With SevenNet-0 (machine-learned potential), we obtain for CaNi₃CuB in P6/mmm a bulk modulus of 122 GPa.
Calculations on TaPt2Se3Te3 in Cm (at 8 GPa) with optB88-vdW yield a density of states within about 0.2 eV of the Fermi level of 0.477 states/eV per atom.
With HSE06 hybrid DFT, we obtain for SrCuSi2 in Cmcm a theoretical band gap of 0.0 eV.
With DFT (PBEsol), we obtain for CaRhFeAsP in Imm2 (remark: doubtful: it relaxed to a cell whose proportions differ from the given one's by over 8%) a density of states within about 0.2 eV of the Fermi level of 0.485 states/eV per atom.
With r2SCAN meta-GGA, we obtain for Pb4Si7C in Pm (on the lattice of Sn4Si7C) a density of states within about 0.4 eV of the Fermi level of 0.191 states/eV per atom.
With r2SCAN meta-GGA, we obtain for YNi₂B₂ in Fddd a density of states within about 0.2 eV of the Fermi level of 0.504 states/eV per atom.
With r2SCAN meta-GGA, we obtain for Ni3Cd in I4/mmm a density of 9.482 g/cm³, a mean distance to the nearest neighbour of 2.602 Å, a lattice constant a of 3.733 Å, a lattice constant c of 7.249 Å and a mean distance from the Cd site to its 12 nearest neighbours of 2.614 Å.
Calculations on Ti₂CuAl₂ in R3m (-2% uniaxial strain along [0001]) with r2SCAN meta-GGA yield a density of states within about 0.2 eV of the Fermi level of 0.634 states/eV per atom, an energy relative to the unstrained cell of 4.724 meV/atom and a uniaxial stress, positive in tension of -4.819 GPa.
Calculations on Lu₃NiGa₂Al₃ in P6̄2m with r2SCAN meta-GGA yield a lattice constant a of 6.755 Å, a lattice constant c of 4.163 Å, a density of 8.114 g/cm³ and a mean distance to the nearest neighbour of 2.674 Å.
With DFT-LDA, we obtain for Cr₃AgO₈ in C2/m (remark: doubtful: it includes the strain energy of another functional's geometry) a formation energy of -1.8 eV/atom.
Calculations on V2C in P-3m1 with AM05 yield a volume of 11 Å³/atom. Experimentally, V2C (Pbcn) has a volume of 10.99 Å³/atom (diffraction).
With HSE06 hybrid DFT, we obtain for ZrCoZn₅ in P4/mmm a theoretical band gap of 0.0 eV.
With rev-vdW-DF2, we obtain for Ga2TeSe in P63mc a theoretical smallest direct gap of 0.338 eV. Experiment gives GaTe0.5Se0.5 (alloy, monoclinic, C2/m) a band gap of 1.8 eV (nanostructure, photoluminescence).
Calculations on CoGaGe in P4/nmm with BLYP yield a theoretical band gap of 0.0 eV.
With HSE06+D3, we obtain for TeF₆ (tellurium hexafluoride) in Im3̄m (at 6 GPa) an electron effective mass of 0.69 m_e.
With DFT (PBEsol), we obtain for TiMoInC in P63mc a volume of 14 Å³/atom.
Calculations on NbRuFeIn in F4̄3m (+3% biaxial strain in the (001) plane, other dimensions held) with r2SCAN meta-GGA (remark: doubtful: the gap is so narrow that the bands may be crossed or inverted) yield a theoretical smallest direct gap of 0.125 eV.
With PET-OMat-S (machine-learned potential), we obtain for PtPd₃Ni₄ in I4/mmm a shear modulus (Hill average) of 70.58 GPa, a Young's modulus (Hill average) of 187.8 GPa, an elastic constant C11 of 253.5 GPa, an elastic constant C12 of 145.6 GPa, an elastic constant C13 of 160.1 GPa and an elastic constant C33 of 225.1 GPa.
With OFR2, we obtain for LiZnGe in P6₃/mmc a volume of 16 Å³/atom. Experimentally, LiZnGe (P-6m2) has a volume of 16.49 Å³/atom (diffraction).
Calculations on CaLaSe₂ in P4/mmm (-1.5% biaxial strain in the (001) plane) with HSE06 hybrid DFT yield a density of states within about 0.2 eV of the Fermi level of 0.248 states/eV per atom, a mean Fermi velocity of 9.027 10⁵ m/s, an energy relative to the unstrained cell of 6.884 meV/atom and a mean in-plane stress, positive in tension of -2.814 GPa.
With SOGGA, we obtain for anti-La2O3-type magnesium nitride a theoretical band gap of 1.6 eV. Experimentally, Mg3N2 (anti-bixbyite, Ia-3) has a band gap of 2.8 eV.
Calculations on MgZn₃S₂TeSe in Pm with LAK (remark: doubtful: it includes the strain energy of another functional's geometry) yield a formation energy of -1.0 eV/atom.
Calculations on CaHfPb2O6 in F-43m with DD-RSH-CAM yield a theoretical band gap of 5.2 eV.
With rVV10, we obtain for C₂H₇N₃O₂ in P1̄ (-1.2% biaxial strain in the (010) plane) an electron effective mass of 3.34 m_e.